At the HSE06+BSE level, Ga2Si4O11 [P-1] shows a binding energy of the lowest Q = 0 exciton of 1.386 eV, an energy of the lowest optically active exciton of 4.233 eV and a refractive index at 589 nm including excitonic effects of 1.599.
According to RPA@r2SCAN, AlVO4 [Cmcm] has an E_form of -2.75 eV atom⁻¹.
At the MACE-MPA-0 (machine-learned potential) level, InCr4NiSe8 [F-43m] (under uniaxial strain of +1.5% in the [001] direction) shows a volume of 21.3 Å³/atom.
At the hybrid DFT (HSE06) level, YTiVIr2 [I-4m2] shows a bulk modulus B0 of 175 GPa.
According to HSE06+D3, orthorhombic silicon(IV) sulfide [Ibam] (-3% (010) biaxial strain) has a cell length a of 5.396 Å, a b of 10.39 Å, a unit-cell parameter c of 5.368 Å, a theoretical density of 2.034 g/cc, an average distance from each atom to its closest neighbor of 2.115 Å and a minimum distance from Si to its nearest neighbors of 2.115 Å. In experiments on SiS2 (Ibam), a = 5.564 Å (structure determination, on the paper's own axes). In experiments on unstrained SiS2 (Ibam), the density is 2020 kg/m³ (298 K).
According to DFT (PBEsol), Cu2GaAlSe4 [Ama2] has an E_form of -0.49 eV atom⁻¹.
According to DFT (LDA), Pt2Cu4Al [C2/m] (on the lattice of Co2Cu4Al) has an average DOS within approximately ±0.2 eV of the Fermi level of 0.322 states/eV per atom.
According to DFT (PBEsol), In2BiP [P-4m2] has a volume of 31.1 Å³/atom.
At the DFT (r2SCAN) level, HfIr6Sn [Cmmm] (ordered variant in Cmmm) shows an average DOS within approximately ±0.4 eV of the Fermi level of 0.739 states/eV per atom and a relative energy vs. P4/mmm ordering of 25.17 meV atom⁻¹.
At the hybrid DFT (HSE06) level, Nb3B4 [Immm] shows a volume of 10.3 Å³/atom. In the lab, it shows a volume of 10.97 Å³/atom (diffraction).
At the r2SCAN-L level, TaNb2WS8 [Imm2] (in the TaNb2WSe8 lattice) shows an average DOS within approximately ±0.4 eV of the Fermi level of 0.587 states/eV per atom.
According to hybrid DFT (HSE06), V2W4C3N3 [P3m1] has an average DOS within approximately ±0.4 eV of the Fermi level of 0.179 states/eV per atom.